First-principles data

ordered In0.2Ga0.2Al0.6P (Imm2), under biaxial strain of +1% in the (001) plane
functional: PBEsol
computed lowest direct bandgap: 1.406 eV

LaRh2B2O (I4/mmm)
functional: rev-vdW-DF2
DOS within ~0.2 eV of E_F: 0.347 states/eV per atom

Pd3PtS4 (Fmmm)
functional: PET-OMAD-S (machine-learned potential)
Voigt–Reuss–Hill shear modulus: 20.76 GPa
Hill Young's modulus E_H: 58.65 GPa
highest Gamma-point phonon wavenumber of the calculated cell: 425.7 cm^-1
PtS–PdS mixing energy (P42/mmc endmembers as reference): -1.839 meV atom⁻¹
ν_H: 0.412
isotropic aggregate V_P: 4.377 km s⁻¹

Hf2S (P63/mmc), under biaxial strain of -0.75% in the (0001) plane
functional: MS-B86bl
volume per atom: 19.0 A^3/atom

ordered In0.125Ga0.625Al0.25Sb (R3m)
functional: PBEsol
C44: 25.35 GPa
ν_H: 0.265
empirically predicted hardness H_V: 4.253 GPa
isotropic aggregate V_P: 4.091 km s⁻¹
speed of sound (shear waves, polycrystal): 2.315 km s⁻¹
θ_D^el: 248.2 K

NbZr2N3 (Immm)
functional: r2SCAN+D3(BJ)
E_form: -1.75 eV per atom

ordered SbIn0.5Ga0.5S3 (R3)
functional: LDA
E_form: -0.46 eV per atom

Bi2Fe (I4/mcm)
functional: PBEsol+SOC
total magnetic moment per atom: 0.78 μB per atom

Na2KP (Fm-3m)
functional: LDA
computed bandgap energy: 1.13 eV

Ir5Re (Cmmm)
functional: r2SCAN+SOC
DOS within ~0.2 eV of E_F: 0.747 states/eV per atom

SnGe3Si6 (Imm2), -1.5% biaxial strain in the (100) plane
functional: Hartree-Fock
computed lowest direct bandgap: 5.919 eV

ordered In0.2Ga0.8P0.6As0.4 (R3m)
functional: r2SCAN+rVV10
volume per atom: 22.1 A^3/atom

Si2GeC (P-4m2)
functional: RPA@r2SCAN
remark: doubtful: the cell and its end members may not have kept one structure
SiC–SiGe mixing energy (F-43m endmembers as reference): 445.7 meV atom⁻¹

β-MoSi2 (P6222)
functional: PBEsol
volume per atom: 13.2 A^3/atom
expt.: MoSi2 (I4/mmm): volume 13.42 Å³/atom (diffraction)

ordered Mg0.75Zn0.25O (P4/nmm)
functional: HSE06
computed lowest direct bandgap: 5.309 eV

Ni2AgMo (I4/mmm)
functional: r2SCAN
DOS within ~0.2 eV of E_F: 0.988 states/eV per atom
Fermi-surface average of v_F: 2.278 10⁵ m/s
Drude plasma energy ħω_p averaged over directions: 3.427 eV
bare in-plane plasma frequency ω_p,ab: 3.408 eV
direction-averaged ρλ: 11.43 10⁻¹⁶ Ω m²
bulk resistivity × MFP, basal plane: 11.44 10⁻¹⁶ Ω m²

Mg2Cd4TeSSe4 (C2/m), -2.25% biaxial strain in the (001) plane, other dimensions held
functional: HSE06
computed bandgap energy: 0.36 eV

ordered YZn2Al0.5Ga1.5 (C222)
functional: PBEsol
isotropic aggregate V_P: 4.970 km s⁻¹
speed of sound (shear waves, polycrystal): 2.858 km s⁻¹
θ_D^el: 363.4 K

H3SBr (R3m), under uniaxial strain of -3% in the [1-100] direction
functional: HSE06+D3
remark: without LO-TO splitting
highest optical phonon frequency at Γ: 2256 cm^-1

ordered CdS0.75Te0.25 (P3m1)
functional: Stillinger-Weber (force field)
Voigt–Reuss–Hill shear modulus: 32.95 GPa
Hill Young's modulus E_H: 82.71 GPa
C11: 101.0 GPa
C12: 35.19 GPa
C13: 31.65 GPa
C33: 107.5 GPa

PdSrF6 (Fm-3m), lattice parameters set to CaPdF6 values
functional: DD-RSH-CAM
computed bandgap energy: 9.25 eV

ordered Ca2NCl0.5I0.5 (R-3m), under biaxial strain of -1.2% in the (11-20) plane
functional: HSE06
volume per atom: 20.5 A^3/atom

Sc2SbTe (R3m)
functional: PET-OMat-S (machine-learned potential)
θ_D^el: 272.9 K

Ga7PSb6 (I-4m2), lattice parameters set to Al7PSb6 values
functional: r2SCAN
mean nearest-neighbour distance: 2.620 Å
⟨d⟩ from the Ga site to its 4 NNs: 2.632 Å

TiNb2Al9 (Fmmm), at 5 GPa
functional: r2SCAN
DOS within ~0.4 eV of E_F: 0.259 states/eV per atom

Ge4SSeTe2 (R3m), -1.5% biaxial strain in the (0001) plane
functional: r2SCAN
lattice parameter along the a axis: 3.965 Å
c-axis length: 44.02 Å
ρ: 5.458 g/cm3
mean nearest-neighbour distance: 2.673 Å
minimum first-shell distance around Ge: 2.556 Å
longest Ge bond length in the first coordination shell: 3.337 Å

GaMg (Pm-3m)
functional: r2SCAN+SOC
computed bandgap energy: 0.00 eV

Cu2AgAu (P4/mmm)
functional: OFR2
DOS within ~0.2 eV of E_F: 0.262 states/eV per atom
Fermi-surface average of v_F: 8.847 10⁵ m/s

GaIn2Cd3P3Se3 (Cm)
functional: HSE06
computed lowest direct bandgap: 1.413 eV

ordered Mg0.5Zn0.5S0.25Se0.75 (Pmm2)
functional: r2SCAN
ρ: 3.944 g/cm3
mean nearest-neighbour distance: 2.440 Å
lattice parameter along the a axis: 4.040 Å
lattice constant b: 8.121 Å
c-axis length: 5.754 Å
average distance between Se and its 4 nearest neighbours: 2.508 Å

Zn3Ag (I4/mmm)
functional: optB86b-vdW
remark: doubtful
Fermi-surface average of v_F: 9.991 10⁵ m/s

Sn2AuAg (P4/mmm), lattice parameters set to AgInSn2 values
functional: r2SCAN
remark: without LO-TO splitting
highest optical phonon frequency at Γ: 73 cm^-1